Computed values

Crystal & Space group & Case & Functional & Result & experiment \\
\hline
Ba5Bi3 & #193 & +2% strain applied along the [1-100] axis & GGA-PBEsol & cell parameter a 10.31 Å; unit-cell parameter c 7.723 Å; mass per unit volume 6.208 g/cc; average nearest-neighbour interatomic distance 3.543 Å; shortest Bi–X distance (X in the first shell) 3.484 Å; maximum distance from Bi to its first-shell neighbors 4.500 Å & unstrained Ba5Bi3 (Mn5Si3 type, P63/mcm): a = 10.13, c = 7.79 Å (X-ray diffraction), density 6.31 g/cm³ (X-ray diffraction) \\
Mg4Ni5Ga6 & #160 & - & GGA-PBE & cell parameter a 4.111 Å; unit-cell parameter c 50.84 Å & - \\
TlFeW2O8 & #13 & - & PBE+U & cell parameter a 11.10 Å; lattice constant b 5.862 Å; unit-cell parameter c 5.109 Å; lattice angle β of the conventional cell 90.90 ° & - \\
Sn4S4Se3Te & #156 & - & PBE+D3(BJ) & cell parameter a 3.772 Å; unit-cell parameter c 23.96 Å; mass per unit volume 5.442 g/cc; average nearest-neighbour interatomic distance 2.673 Å; shortest Se–X distance (X in the first shell) 2.706 Å; maximum distance from Se to its first-shell neighbors 2.721 Å & - \\
8H-ZnS & P63mc & - & GGA-PBEsol & cell parameter a 3.786 Å; unit-cell parameter c 24.76 Å; mass per unit volume 4.211 g/cc; average nearest-neighbour interatomic distance 2.319 Å & a = 3.82, c = 24.96 Å (8H); ZnS (α, P63mc): density 4.087 g/cm³ \\
ordered Ga0.25Al0.75As & #164 & (11-20) biaxial strain, ε = -2.4% & GGA-PBEsol & cell parameter a 3.705 Å; unit-cell parameter c 11.80 Å; mass per unit volume 5.203 g/cc; average nearest-neighbour interatomic distance 2.585 Å; shortest As–X distance (X in the first shell) 2.576 Å; maximum distance from As to its first-shell neighbors 2.679 Å & - \\
Nb3AsP2 & #8 & Cm ordering, 42% unlike pairs & r²SCAN & cell parameter a 12.04 Å; lattice constant b 3.389 Å; unit-cell parameter c 10.09 Å; mass per unit volume 6.984 g/cc; average nearest-neighbour interatomic distance 2.547 Å; lattice angle β of the conventional cell 106.2 ° & - \\
BaTaNO2 & #123 & - & r²SCAN & cell parameter a 4.104 Å; unit-cell parameter c 4.107 Å; mass per unit volume 8.742 g/cc; average nearest-neighbour interatomic distance 2.223 Å & - \\
Li2Be2CTe & #99 & under an applied pressure of 20 GPa & GGA-PBE & cell parameter a 3.225 Å; unit-cell parameter c 6.066 Å; mass per unit volume 4.516 g/cc; average nearest-neighbour interatomic distance 2.014 Å; shortest C–X distance (X in the first shell) 1.756 Å; maximum distance from C to its first-shell neighbors 1.756 Å & - \\
spinel ZnFe2O4 & Fd-3m & spins ferromagnetic & GGA-PBEsol & cell parameter a 8.319 Å; mass per unit volume 5.563 g/cc; average nearest-neighbour interatomic distance 1.966 Å & ZnFe2O4 (normal spinel, Fd-3m): a = 8.44 Å (298 K); ZnFe2O4 (spinel, Fd-3m): density 5.4 g/cm³ (X-ray density) \\
ordered Hf0.4Zr0.6C & #166 & - & GGA-PBEsol & cell parameter a 3.285 Å; unit-cell parameter c 40.22 Å; mass per unit volume 9.155 g/cc; average nearest-neighbour interatomic distance 2.318 Å; shortest C–X distance (X in the first shell) 2.309 Å; maximum distance from C to its first-shell neighbors 2.333 Å & - \\
InGa3O6 & R3 & - & GGA-PBE & cell parameter a 5.189 Å; unit-cell parameter c 13.88 Å; mass per unit volume 6.462 g/cc; average nearest-neighbour interatomic distance 1.975 Å; shortest In–X distance (X in the first shell) 2.112 Å; maximum distance from In to its first-shell neighbors 2.286 Å & - \\
MnFeAs & #189 & - & GGA-PBE & cell parameter a 6.365 Å; unit-cell parameter c 3.336 Å; mass per unit volume 7.903 g/cc; average nearest-neighbour interatomic distance 2.425 Å & a = 6.263, c = 3.544 Å (diffraction) \\
orthorhombic perovskite SrHfO3 & #62 & (001) biaxial strain, ε = +1.2% & GGA-PBEsol & cell parameter a 5.849 Å; lattice constant b 8.224 Å; unit-cell parameter c 5.684 Å; mass per unit volume 7.631 g/cc; average nearest-neighbour interatomic distance 2.170 Å; shortest O–X distance (X in the first shell) 2.080 Å & SrHfO3 (perovskite, Pnma): a = 4.069 Å (pseudocubic one-formula cell, on the paper's own axes); unstrained SrHfO3 (orthorhombic perovskite, Pnma): density 7.6 g/cm³ \\
WMoTe4 & P-6m2 & at 1 GPa & rev-vdW-DF2 & cell parameter a 3.532 Å; unit-cell parameter c 13.88 Å; mass per unit volume 8.746 g/cc; average nearest-neighbour interatomic distance 2.736 Å; shortest W–X distance (X in the first shell) 2.738 Å; maximum distance from W to its first-shell neighbors 2.738 Å & - \\
tetragonal WSi2 & #139 & - & GGA-PBEsol & cell parameter a 3.204 Å; unit-cell parameter c 7.820 Å; mass per unit volume 9.930 g/cc; average nearest-neighbour interatomic distance 2.596 Å; shortest W–X distance (X in the first shell) 2.609 Å; maximum distance from W to its first-shell neighbors 2.615 Å & a = 3.212, c = 7.88 Å (tetragonal), density 9870 kg/m³, or 9.87 g/cm³ (C11b) \\
YGaSn & #189 & - & GGA-PBEsol & cell parameter a 7.475 Å; unit-cell parameter c 4.190 Å; mass per unit volume 6.816 g/cc; average nearest-neighbour interatomic distance 2.769 Å & - \\
YSc4N5 & #71 & (100) biaxial strain, ε = -1% & GGA-PBE & cell parameter a 3.263 Å; lattice constant b 4.570 Å; unit-cell parameter c 16.11 Å; mass per unit volume 4.683 g/cc; average nearest-neighbour interatomic distance 2.253 Å; shortest Sc–X distance (X in the first shell) 2.239 Å & - \\
Tm4CrSi & #124 & - & GGA-PBE & cell parameter a 7.127 Å; unit-cell parameter c 5.778 Å & - \\
15R-SiC & - & - & GGA-PBEsol & cell parameter a 3.080 Å; unit-cell parameter c 37.79 Å; mass per unit volume 3.216 g/cc; average nearest-neighbour interatomic distance 1.886 Å & a = 3.073 Å (15R), density 3.21 g/cm³ (15R) \\
hcp Ir & P63/mmc & -2% biaxial strain in the (0001) plane & GGA-PBE & cell parameter a 2.694 Å; unit-cell parameter c 4.535 Å; mass per unit volume 22.39 g/cc; average nearest-neighbour interatomic distance 2.694 Å; shortest Ir–X distance (X in the first shell) 2.694 Å; maximum distance from Ir to its first-shell neighbors 2.750 Å & unstrained Ir (fcc, Fm-3m): density 22.55 g/cm³ (298 K) \\
In2GaP3 & #156 & (0001) biaxial strain, ε = -1% & GGA-PBE & cell parameter a 4.065 Å; unit-cell parameter c 10.14 Å; mass per unit volume 4.491 g/cc; average nearest-neighbour interatomic distance 2.467 Å; shortest Ga–X distance (X in the first shell) 2.378 Å; maximum distance from Ga to its first-shell neighbors 2.460 Å & - \\
InGaAl4P6 & #21 & +0.75% strain applied along the [010] axis & GGA-PBEsol & cell parameter a 5.524 Å; lattice constant b 16.66 Å; unit-cell parameter c 5.524 Å; mass per unit volume 3.124 g/cc; average nearest-neighbour interatomic distance 2.381 Å; shortest In–X distance (X in the first shell) 2.516 Å & - \\
NbVN2 & #156 & - & GGA-PBEsol & cell parameter a 3.073 Å; unit-cell parameter c 5.684 Å; mass per unit volume 6.141 g/cc; average nearest-neighbour interatomic distance 1.896 Å & - \\